Simulation summary

| Crystal | Symmetry | Case | Theory | Remark | Result | experiment |
|---|---|---|---|---|---|---|
| ScInSe2 | Cm | - | BEEF-vdW | - | mean atomic volume 26.8 Å³ per atom | - |
| Mg2AgAlS4 | I-42m | - | r2SCAN+D3(BJ) | - | mean high-frequency relative permittivity 4.458; long-wavelength index of refraction (isotropic average) 2.111; extraordinary minus ordinary refractive index -0.059 | - |
| D022 VPt3 | I4/mmm | uniaxial [110] strain of +1.5% | r2SCAN+SOC | - | magnetization M 0.27 μB/atom | unstrained VPt3 (I4/mmm): saturation moment per atom = 0.025 μB (4.2 K, high-field magnetization to 150 kOe) |
| FeN4 | P-1 | -2% biaxial strain in the (001) plane | r²SCAN | - | magnetization M 0.00 μB/atom | - |
| AgGaSTe | Cc | - | r2SCAN+D3(BJ)+SOC | - | hole conductivity effective mass (directional harmonic mean) 0.255 m_0 | - |
| Lu5C | R-3m | - | SG4 | - | DOS within ~0.2 eV of E_F 1.058 states/eV per atom | - |
| CGe7 | P3m1 | - | GGA-PBEsol | - | mean atomic volume 20.0 Å³ per atom | - |
| Ca3Fe2CuO6 | C2/m | - | r²SCAN | - | ρ 4.514 g/cm^3; average nearest-neighbor distance 2.055 angstrom; a 8.390 angstrom; unit cell dimension b 5.488 angstrom; cell parameter along the c axis 6.362 angstrom; angle β between the conventional lattice vectors a and c 100.6 degrees | - |
| CuAlSTe | Cc | - | CAM-B3LYP+SOC | - | theoretical energy band gap 5.14 eV | - |
| Li2Ba2SbBi | P-6m2 | - | SevenNet-l3i5 (machine-learned potential) | - | mean atomic volume 32.7 Å³ per atom | - |
| TiTaWAg | P4mm | - | AM05 | - | formation energy per atom 0.08 eV atom⁻¹ | - |
| orthorhombic tridymite (SiO2) | C222_1 | uniaxial [001] strain of -3% | HSE06+BSE | - | exciton binding energy (lowest direct state) 1.298 eV; refractive index at 589 nm including excitonic effects 1.539 | unstrained SiO2 (amorphous, fused silica): refractive index = 1.459 (fiber); unstrained SiO2 (α-quartz, P3121): exciton binding energy = 0.6 eV (single crystal, approximate, absorption edge minus first exciton peak) |
| CaCu2Ga3 | P6/mmm | - | HISS | - | DOS within ~0.2 eV of E_F 0.237 states/eV per atom | - |
| Fe2Co4NiPtB4 | Amm2 | - | GGA-PBEsol | - | polycrystalline Poisson's ratio ν (Hill average) 0.340; v_L (polycrystal) 6.333 km s⁻¹; transverse elastic wave velocity in the polycrystal 3.116 km s⁻¹; Debye temperature from elastic constants 500.7 K | - |
| SrCO3 | C2/m | - | optB88-vdW | doubtful: it includes the strain energy of another functional's geometry | formation energy per atom -2.57 eV atom⁻¹ | SrCO3 (Pnma): formation enthalpy = -1218.4 kJ/mol, or -2.5255 eV/atom (298 K) |
| Mg2SiO4 | P-3m1 | biaxially strained by +2% in the (0001) plane | r²SCAN | - | strain energy E_s 6.058 meV/atom; average in-plane stress (tensile positive) 4.478 GPa | - |
| ReIr5 | Cmmm | - | HSE | - | theoretical energy band gap 0.00 eV | - |
| AgCuHgGeS4 | I-4 | - | PET-MAD-S 1.6 (machine-learned potential) | - | min. optical phonon freq. at Γ (imag. as negative) 32.89 cm^-1 | - |
| HfZrCN | Pmn2_1 | - | r2SCAN+D3(BJ) | - | DOS within ~0.2 eV of E_F 0.210 states/eV per atom | - |
| Au2HgSiS3Se | Cm | - | r²SCAN | - | formation energy per atom -0.27 eV atom⁻¹ | - |
| ZrAgInAl | Pmmm | cell parameters taken from ZrZnInAl | HSE12s | - | DOS within ~0.2 eV of E_F 0.291 states/eV per atom; mean Fermi speed 7.129 10⁵ m/s | - |
| SrIr2As2 | I4/mmm | - | rev-vdW-DF2 | - | min. optical phonon freq. at Γ (imag. as negative) 86.34 cm^-1 | - |
| Ba2TlTaO6 | Fm-3m | -0.8% uniaxial strain along [001] | GGA-PBEsol | without LO-TO splitting | highest-frequency Γ mode without LO–TO splitting 806 cm^-1 | - |
| BaInGa3 | I-4m2 | biaxially strained by +3% in the (001) plane | r²SCAN | without LO-TO splitting | highest-frequency Γ mode without LO–TO splitting 193 cm^-1 | - |